| compound | space group | system | observed | functional | remark | result |
|---|---|---|---|---|---|---|
| Cr3AsF12 | Im-3m | - | - | r²SCAN | - | net magnetic moment μ 0.2 μB per atom |
| Fe2YLaO6 | No. 164 | - | - | GGA-PBEsol | not the ground state | calculated bandgap 0.0 eV |
| VTa3C4 | No. 12 | C2/m ordered phase | - | LDA (VWN) | doubtful: it includes the strain energy of another functional's geometry | total-energy difference E − E(ordered P21/m) -1.852 meV/atom |
| TiCl4 (titanium(IV) chloride) | No. 13 | - | TiCl4 (P21/c): volume 29.62 Å³/atom (150 K, diffraction) | LDA | - | V/N 22 Å^3/atom |
| LiGaO2 (lithium gallate) | No. 33 | - | - | GGA-PBEsol | without LO-TO splitting | highest-frequency Γ mode without LO–TO splitting 689 1/cm |
| CuAl | No. 187 | (0001) plane strained biaxially by +1.6% | - | LDA | - | lowest ω_opt(Γ) (< 0 if imaginary) 184.6 1/cm |
| layered perovskite MoSr2O4 | - | P = 12 GPa | - | r²SCAN | - | density of states N(E) averaged over approximately E_F ± 0.2 eV 0.296 states/eV per atom |
| tetragonal CsO2 | I4/mmm | - | - | rVV10 | - | calculated bandgap 0.0 eV |